{"formula": "ZnGeN2", "sg": "P-4m2", "xc": "HSEsol", "net moment [μB per atom]": 0.0}
{"formula": "tetragonal Hg₄MgS₅", "sg": "I4̄m2", "xc": "r2SCAN+rVV10", "net moment [μB per atom]": 0.0}
{"formula": "rhombohedral Si₃C₂", "sg": "R3m", "xc": "r2SCAN+rVV10", "net moment [μB per atom]": 0.0}
{"formula": "Li2ScAg11B4", "sg": "P-3m1", "xc": "DFT-PBEsol", "net moment [μB per atom]": 0.0}
{"formula": "WC-type MoN", "sg": "P6̄m2", "xc": "r2SCAN+rVV10", "net moment [μB per atom]": 0.0}
{"formula": "orthorhombic Pd₂Zn₇MgO₁₀", "sg": "Pmm2", "xc": "DFT-r2SCAN", "net moment [μB per atom]": 0.0}
{"formula": "TiNiSi-type CoMnGe", "xc": "DFT-PBEsol", "net moment [μB per atom]": 1.2, "experiment": "saturation moment per atom 1.29 μB (polycrystal, 2 K, magnetometry to 7 T)"}
{"formula": "orthorhombic LuSe₂", "sg": "Pnma", "xc": "vdW-DF-cx", "net moment [μB per atom]": 0.0}
{"formula": "monoclinic BiTl₂NaF₆", "sg": "P2₁/c", "xc": "DFT-r2SCAN", "net moment [μB per atom]": 0.0}
{"formula": "orthorhombic Zr₄SrBa₃O₁₂", "sg": "Cmcm", "xc": "DFT-r2SCAN", "net moment [μB per atom]": 0.0}
{"formula": "monoclinic ZnRb₂Br₄", "sg": "P2₁/m", "xc": "r2SCAN+rVV10", "net moment [μB per atom]": 0.0}
{"formula": "orthorhombic GaCsOF₂", "sg": "Pbcm", "xc": "DFT-HSE06", "net moment [μB per atom]": 0.0}
{"formula": "orthorhombic Ag₂RaGeO₄", "sg": "I222", "xc": "DFT-r2SCAN", "net moment [μB per atom]": 0.0}
{"formula": "trigonal BiPb₃Te₂", "sg": "P3̄m1", "xc": "r2SCAN+rVV10", "net moment [μB per atom]": 0.0}
{"formula": "Th2InN", "sg": "P4/nmm", "xc": "DFT-r2SCAN", "net moment [μB per atom]": 0.0}
{"formula": "monoclinic Ta₃FeBi₂O₁₂", "sg": "Pc", "xc": "r2SCANh", "net moment [μB per atom]": 0.0}